Simulation summary

r2SCAN gives orthorhombic CdZn2STe2 (Imm2) an energy of formation of -0.64 eV per atom.
WC predicts that the point defect Rh_Be in β-BeO (1 in 16) has a calculated gap between filled and empty levels of 0.901 eV.
HSE06 predicts that the point defect H_i^{0} in rhombohedral Ca2Ir3Si (calcium iridium silicide) (R-3m) (24-atom cell) has a density of states within about 0.4 eV of the Fermi level of 0.389 states/eV per atom.
HISS gives Sn substituting for Ge (site 1 of 2) in Ge3Te4 (R-3m) (1 in 12) a density of states within about 0.4 eV of the Fermi level of 0.451 states/eV per atom.
PBEsol gives the (010) surface of orthorhombic ordered LaP0.8As0.2 (Immm) (12.0 Å film) a density of states within about 0.2 eV of the Fermi level of 0.054 states/eV per atom.
r2SCAN+rVV10 gives Na2CdSiSe4 (I-42m) a hole mass (harmonic mean over directions) of 0.886 m_e.
optB86b-vdW predicts that the (101) surface of YAuBi2 (P4/nmm) (8.3 Å film) has a density of states within about 0.2 eV of the Fermi level of 0.499 states/eV per atom.
r2SCAN predicts that monoclinic Cu6Pd2Sn3 intermetallic (C2/m) has a volume of 14.8 Å³ per atom.
r2SCAN gives orthorhombic Ta3Co5 intermetallic (Cmmm) a density of states within about 0.4 eV of the Fermi level of 0.871 states/eV per atom.
PBEsol gives the (110) surface of tetragonal AgSn4Se5 (silver tin selenide) (I4/m) (19.6 Å film) a surface energy of 0.34 J/m².
r2SCAN gives the point defect Cu_Pd (next to 2 Au and 10 Pd) in cubic Pd7Au intermetallic (Fm-3m) (1 in 28) a density of states within about 0.4 eV of the Fermi level of 1.423 states/eV per atom.
PBEsol gives the (10-10) surface of hexagonal La3AuGa3Ge2 (lanthanum gold gallium germanide) (P-62m) (12.6 Å film) a work function of 2.59 eV.
PET-OMat-S (machine-learned potential) gives tetragonal CaTi2In4 intermetallic (I4/mmm) a shear modulus (Hill average) of 30.74 GPa, a Young's modulus (Hill average) of 78.86 GPa, an elastic constant C11 of 90.25 GPa, an elastic constant C12 of 45.70 GPa, an elastic constant C13 of 46.31 GPa and an elastic constant C33 of 87.20 GPa.
HSE06+D3(BJ) gives an ultrathin sheet of monoclinic ZrV2Te6 (zirconium vanadium telluride) (C2/m) (2 layers) (remark: doubtful: the cells may differ in a second way, such as a distortion that only some of them made, so their differences needn't come from the stated change) a net moment of 0.35 μB per atom.
EAM (force field) gives tetragonal Ti3Ag intermetallic (P4/nmm) a volume of 17.8 Å³ per atom. Measurements on Ti3Ag (P4/mmm) find a volume of 17.31 Å³/atom (diffraction).
HSE06 predicts that the (110) surface of tetragonal Y5Bi4S (yttrium bismuth sulfide) (I4/m) (6.8 Å film) has a calculated band gap of 0.00 eV.